Simulation summary

C9H8INO2S in P-1, triclinic, under 6 GPa pressure; LDA; computed band gap: 2.2 eV
CdLiLaAs2 in P3m1, trigonal, ε_biax = +1.5% in the (0001) plane; r2SCAN; volume: 25 Å³/atom
AlInPAs in I41md, tetragonal; PBEsol+D3; formation energy: -0.2 eV/atom
KSrP in P4/nmm; r2SCAN; volume: 36 Å³/atom
ZnNa2GeTe4 in I-4, tetragonal; PBEsol (remark: doubtful: it relaxed to a cell whose proportions differ from the given one's by over 8%); mean electron effective mass: 1.20 m_e
HfGa2MgO6 in R3, rhombohedral, -1.5% axial strain in the [0001] direction; HSE06; lattice constant a: 5.145 Å; lattice constant c: 13.58 Å; density: 7.012 g/cm³; mean distance to the nearest neighbour: 1.946 Å; shortest distance from Mg to its first shell of neighbours: 2.055 Å; longest distance from Mg to its first shell of neighbours: 2.137 Å
MoPd7 in I4/mmm, -2.25% biaxial strain in the (100) plane; r2SCAN; computed band gap: 0.0 eV
Ni2Ir3Mo in C2/m, monoclinic; HSE06; computed band gap: 0.0 eV
Al3In2AsSb4 in R3m, rhombohedral; PBEsol; volume: 30 Å³/atom
Ag3ZnCu2Gd6 in I4mm, tetragonal; PBEsol; formation energy: -0.3 eV/atom
6H-Ta2SrBa3O9, under 3 GPa pressure; MACE-MPA-0 (machine-learned potential); volume: 16 Å³/atom; vs measured: Ta2SrBa3O9 (P63/m) at ambient pressure: volume = 16.35 Å³/atom (diffraction)
Sr3RuFe2O9 in P-3m1; PBEsol; formation energy: -2.0 eV/atom
Cd2CaCs2Te4 in C2/m, monoclinic; HSE06; computed smallest direct gap: 2.346 eV
YFe2Al2 in I4/mmm; MACE-MPA-0 (machine-learned potential); formation energy: -0.2 eV/atom
orthorhombic germanium monosulfide in Pnma, orthorhombic, strained +1.8% in shear between [010] and [001]; r²SCAN+rVV10; hole mass (harmonic mean over directions): 1.025 m_e; median energy of the optical transitions: 4.401 eV; energy relative to the unstrained cell: 0.890 meV/atom; shear stress: 0.766 GPa; vs measured: unstrained GeS (orthorhombic layered, Pnma): hole mass = 1.59 m_e (along b, 77 K, ARPES)
Cr3Al2B2 in Cmmm, -1% biaxial strain in the (001) plane; r2SCAN (remark: not the ground state); computed band gap: 0.0 eV
AgInSn in F-43m; PBEsol; volume: 24 Å³/atom
Ru2Sc4Li in R-3m, rhombohedral; PET-OMat-S (machine-learned potential) (remark: without LO-TO splitting); highest zone-center phonon frequency: 392 cm-1
Ag3TiZr2 in P4/mmm, tetragonal; AM05 (remark: doubtful); net magnetic moment: 0.1 μB/atom
MnHgCl6 in C2/m, monoclinic; r²SCAN+rVV10; mean electron effective mass: 2.08 m_e
AcLi2NaP2 in P-3m1, trigonal, -0.8% axial strain in the [0001] direction; HSE06; volume: 20 Å³/atom
MgHgSe2 in C2/c; MACE-MPA-0+D3(BJ) (machine-learned potential); volume: 25 Å³/atom
MnFe3 in P63/mmc; PBEsol+DMFT; largest lasting moment of a d shell in the paramagnet: 0.310 μB; largest instantaneous moment of a d shell: 2.083 μB; mass enhancement of the quasiparticles: 1.512
ordered Cd0.5Hg0.5S in P4/mmm, tetragonal; LDA; volume: 19 Å³/atom